{"formula": "ordered SiSe0.25S0.75", "sg": "P1, no. 1", "xc": "HSE06", "computed band gap [eV]": 0.88}
{"formula": "GaIn4Te4Se", "sg": "Imm2, no. 44", "case": "(1 0 0) surface plane, slab thickness = 6.4 Å", "xc": "HSE06", "computed band gap [eV]": 0.00}
{"formula": "Al4AgYGe2", "sg": "R-3m, no. 166", "case": "(11-20) surface plane, slab thickness = 8.4 Å", "xc": "r2SCAN", "computed band gap [eV]": 0.00}
{"formula": "chalcopyrite zinc silicon diarsenide", "sg": "I-42d, no. 122", "xc": "mBEEF", "computed band gap [eV]": 1.64, "observed": "band gap = 1.7 eV"}
{"formula": "Pd2Nb", "sg": "I4/mmm, no. 139", "case": "(1 1 0) surface plane, slab thickness = 11.8 Å", "xc": "r2SCAN", "computed band gap [eV]": 0.00}
{"formula": "Zr4NS", "sg": "I41md, no. 109", "case": "(1 1 0) surface plane, slab thickness = 8.4 Å", "xc": "optB86b-vdW", "computed band gap [eV]": 0.00}
{"formula": "Sn3Ba2O8", "sg": "C2/m, no. 12", "xc": "HSE12", "computed band gap [eV]": 4.38}
{"formula": "NbScC2", "sg": "P63/mmc, no. 194", "case": "(11-20) surface plane, slab thickness = 6.4 Å", "xc": "BLYP", "computed band gap [eV]": 0.00}